The (001) surface of Ti5Sn2H8 [P4/mmm] was studied in PBEsol, where its surface energy equals 0.88 J/m².
ordered K$_{0.5}$Na$_{0.5}$NiO$_2$ [C2/m] was studied in HSE06 (remark: the magnetic order is undecided), where its site magnetic moment (max.) equals 0.89 Bohr magnetons, its saturation magnetization equals 0.00 T and its min(E$_{non}$-FM) − E$_{FM}$ equals 0.0 meV per magnetic atom.
ordered Hg$_{0.5}$Zn$_{0.5}$Te [I$\bar{4}$2d] (temperature: 300) was studied in r²SCAN+rVV10, where its κ$_L$ along c at 300 K (r2SCAN-BTE) equals 1.13 W m⁻¹ K⁻¹.
Within r²SCAN, the (121) face of brookite TiO$_2$ [Pbca] is found to have a surface energy of 0.98 J/m². In the lab, TiO2 (brookite, Pbca) shows a mean surface energy of 1 J/m² (calorimetry).
Within r²SCAN, penroseite (NiSe$_2$) (remark: without scattering by spins) is found to have a κ$_{lat}$ along the a axis at 300 K from the phonon Boltzmann equation in r2SCAN of 9.26 W m⁻¹ K⁻¹, a b-axis lattice thermal conductivity at 300 K from the Boltzmann transport equation with r2SCAN of 9.26 W m⁻¹ K⁻¹, a κ$_L$ along c at 300 K (r2SCAN-BTE) of 9.26 W m⁻¹ K⁻¹, an isotopically pure average lattice thermal conductivity at 300 K (r2SCAN, BTE) of 10.08 W m⁻¹ K⁻¹ and a phonon thermal conductivity κ$_{ph}$ in the direction where it is highest, from the Boltzmann equation with r2SCAN at 300 K of 9.26 W m⁻¹ K⁻¹.
W$_2$Mn$_3$Os [P6$_3$/mmc] was studied in Meep, on r²SCAN, where its dense-line contrast of the mask equals 91.3 % and its mask-induced best-focus difference between two pitches equals 11.2 nm.
Within r²SCAN, HfNi$_2$Zn [Fm$\bar{3}$m] is found to have a cell volume per atom of 13.6 A^3/atom.
MgV$_2$B$_6$ [R$\bar{3}$m] (spin-orbit: if heavy) was studied in phonons alone in r²SCAN, at 300 K, where its resistivity due to phonon scattering at 300 K, calculated with the r2SCAN functional and any correction for spin-orbit interaction equals 14.60 micro-ohm cm and its electronic mean free path ℓ at T = 300 K from r²SCAN, with any spin–orbit coupling correction included equals 23.7 nm.
Cs$_3$MnBr$_5$ [I4/mcm] was studied in r²SCAN+U+rVV10, where its modulus of rigidity (G) equals 8 GPa and its Young modulus equals 20 GPa.
Ti$_7$Ta$_5$C$_9$ [Cm] was studied in r²SCAN, where its modulus of rigidity (G) equals 179 GPa and its Young modulus equals 434 GPa.
Within AMSET (on r²SCAN's bands), In$_3$AsP$_2$ [Imm2] (wavelength: 670, thickness: 2000, diameter: 20, bias: 3, gap: HSE06, bands: semilocal) is found to have a μ$_n$ (photodiode) of 4984.4 cm²/Vs and a photodiode hole mobility μ$_h$ of 168.3 cm²/Vs.
Within r²SCAN, CoS [R3m] is found to have a site magnetic moment (max.) of 0.59 Bohr magnetons, a saturation magnetization of 0.00 T, a magnitude of the spin polarisation P at the Fermi energy of 0.00 % and a min(E$_{non}$-FM) − E$_{FM}$ of -6 meV per magnetic atom.
Within HSE06+D3, HgI [P6$_3$/mmc] is found to have a calculated band gap E$_g$ of 1.73 eV. As measured, HgI (I4/mmm) has a band gap of 2.37 eV (at 300 K, by optical absorption, on a single crystal).
Within HSE06, MgNbO$_3$ [R3c] is found to have a site magnetic moment (max.) of 0.45 Bohr magnetons, a saturation magnetization of 0.21 T and a min(E$_{non}$-FM) − E$_{FM}$ of 6 meV per magnetic atom.
K2TeSe [Pnma] was studied in HSE06+D3, where its heat of formation equals -1.06 eV/atom.
Within r²SCANh, CsHf$_6$(CN$_2$)$_2$F$_{21}$ [C2/m] is found to have a calculated smallest direct gap of 4.81 eV, a calculated E$_g$ (with SOC) of 4.77 eV, a mass density of 5.17 g/cc and an E$_{compound}$ − E$_{competing}$ phases of 34 meV/atom.
ordered Sn$_{0.5}$Ge$_{0.5}$Te [P6$_3$mc] was studied in HSE06, on the structure from r²SCAN+rVV10, where its high-frequency dielectric constant (HSE06) equals 22.07.
The (112) face of Mg$_3$InGaSn$_3$Sb$_8$ [P$\bar{4}$] was studied in r²SCAN, where its surface energy equals 0.52 J/m².
AlMoO$_3$ [P$\bar{3}$1m] was studied in HSE06, where its calculated smallest direct gap equals 2.65 eV.
Within r²SCAN+U, Li$_2$NiPdO$_4$ [P2/m] is found to have a site magnetic moment (max.) of 1.68 Bohr magnetons, a saturation magnetization of 0.00 T and a min(E$_{non}$-FM) − E$_{FM}$ of -4 meV per magnetic atom.
Within r²SCAN+rVV10, the (312) face of Ag$_2$CuAsSe$_4$ [I$\bar{4}$] is found to have a surface energy of 0.46 J/m².
Within HSE06, Ca3SnSe2S2 [P4/mmm] is found to have a calculated band gap E$_g$ of 0.20 eV.
Within r²SCAN, the (110) face of Pt$_3$Ga$_7$ [Im$\bar{3}$m] is found to have a work function of 4.30 eV.
Within r²SCAN, Sm11Rh4Hg9 [Cmmm] is found to have an intermediate principal plasma energy normalized to the largest of 0.61, a fraction of incident solar radiation absorbed by a flat surface of 41 %, a visible light transmittance of a film 10 nm thick of 27 %, a LSPR quality factor −ε′/ε″ (λ = 633 nm) of 0.08, an optical reflectivity at a wavelength of 633 nm of 53 % and a polarization-dependent reflectance difference (633 nm) of 5 points.